AlAsInSb [#160] (-1% uniaxial strain along [0001]) was studied in DFT-PBE, where its strain energy equals 0.776 meV/atom and its uniaxial stress (tension positive) equals -0.836 GPa.

Within DFT (LDA), HfO6Sr2Ti [#12] (remark: doubtful) is found to have a hole effective mass (harmonic mean over directions) of 1.751 m₀.

MgZnO2 [Cm] (+0.75% biaxial strain in the (001) plane) was studied in DFT-PBEsol, where its a equals 11.80 angstrom, its lattice parameter b equals 3.295 angstrom, its length of lattice vector c equals 5.584 angstrom, its density equals 4.234 g/cc, its average nearest-neighbor distance equals 1.972 angstrom and its minimum first-shell distance around O equals 1.968 angstrom.

As measured, Si0.5Ge0.5 (alloy, amorphous) has an optical gap of 1.43 eV (film, hydrogenated a-Si,Ge:H, about 50 at.% Ge, magnetron sputtered, Tauc plot). Within DFT-PBE, wurtzite GeSi [#186] is found to have a calculated VBM–CBM gap of 0.4 eV.

AlC2Nb3 [#194] (-0.5% uniaxial strain along [0001]) was studied in MACE-MPA-0 (machine-learned potential), where its volume equals 14 Å³ per atom.

BaO2PTa [#123] was studied in MS2, where its electronic density of states near the Fermi level (within about 0.2 eV) equals 0.159 states/eV per atom.

Within DFT-PBEsol, forsterite (Mg2O4Si) [#62] (-1.6% uniaxial strain along [100]) is found to have a hole effective mass (harmonic mean over directions) of 2.043 m₀, a strain energy of 1.538 meV/atom and a uniaxial stress (tension positive) of -2.734 GPa.

In the lab, GaMo3 (A15, Pm-3n) at ambient pressure shows a band gap of 0 eV (a metal, no gap). Within DFT-PBE, A15 GaMo3 (at 1.5 GPa) is found to have a calculated VBM–CBM gap of 0.0 eV.

Co3Rh [#11] (-4.5% biaxial strain in the (100) plane) was studied in DFT (LDA), where its maximum distance from Rh to its first-shell neighbors equals 2.708 angstrom and its strain perpendicular to the (100) plane equals 4.870 %.

Within DFT-PBE, AsCu4P3Zn4 [#215] (-3% biaxial strain in the (001) plane) is found to have an electronic density of states near the Fermi level (within about 0.4 eV) of 0.098 states/eV per atom and a half-trace of the in-plane stress tensor (compression negative) of -3.205 GPa.

AuAgGa2 [Fm-3m] was studied in MACE-MPA-0 (machine-learned potential), where its lowest Γ-point phonon frequency excluding acoustic modes (imaginary reported as negative) equals 55.10 cm^-1.

Experiment gives unstrained LiNbO3 (R3c) a smallest direct gap of 4.3 eV (single crystal, 298 K, direct transition). Within HSE06@PBE, ferroelectric LiNbO3 [#161] (-1% uniaxial strain along [11-20]) is found to have a calculated smallest direct gap of 5.445 eV.

A sheet of WMo2S6 was studied in SCAN, where its ionization potential (IP) equals 6.1 eV.

SSeW [#187] (-2% biaxial strain in the (0001) plane) was studied in vdW-DF-cx, where its strain energy equals 13.47 meV/atom and its half-trace of the in-plane stress tensor (compression negative) equals -5.890 GPa.

Experiment gives InPO4 (Cmcm) a volume of 11.75 Å³/atom (diffraction). InPO4 [P3121] was studied in SevenNet-0 (machine-learned potential), where its volume equals 15 Å³ per atom.

Within DFT (LDA), GeNi6Pt2Si7 [#6] (-3% biaxial strain in the (001) plane, other dimensions held) is found to have an electronic density of states near the Fermi level (within about 0.4 eV) of 0.302 states/eV per atom.

Within DFT-PBE, Sn2CSiO8 [C2] (+3% biaxial strain in the (100) plane, other dimensions held) is found to have a strain energy of 3.178 meV/atom and a half-trace of the in-plane stress tensor (compression negative) of 1.520 GPa.

In experiments on unstrained CSi (4H, P63mc), the hole mass is 1 m_e (density-of-states). Within GFN1-xTB (tight binding), 4H-CSi (+0.8% biaxial strain in the (11-20) plane) is found to have a hole effective mass (harmonic mean over directions) of 1.007 m₀, a strain energy of 2.029 meV/atom and a half-trace of the in-plane stress tensor (compression negative) of 3.570 GPa.

Ag2In3 [P-3m1] was studied in PBE+D3(BJ), where its lowest Γ-point phonon frequency excluding acoustic modes (imaginary reported as negative) equals 49.96 cm^-1.

When SiO2 (P42/mnm) is measured, the volume is 7.77 Å³/atom (diffraction). Within WC, stishovite (SiO2) [P42/mnm] is found to have a volume of 8 Å³ per atom.

FeMnNi6 [#123] was studied in DFT-PBEsol, where its net magnetization equals 1.2 μB/atom.

Within PET-MAD-S 1.6 (machine-learned potential), AgAsClIn [#156] (-2% biaxial strain in the (0001) plane) (remark: without LO-TO splitting) is found to have a highest Γ-point phonon frequency of 244 cm^-1.

A two-dimensional (2D) nanosheet of Se2Te2TiV (+2% biaxial strain in its plane) was studied in DFT (LDA), where its electronic density of states near the Fermi level (within about 0.2 eV) equals 0.635 states/eV per atom, its near-EF spin polarization equals 48.92 % and its highest spin magnetic moment among all atomic sites equals 1.009 Bohr magnetons.

Within DFT-PBE, calcite-type BGaO3 is found to have a K0 of 184 GPa.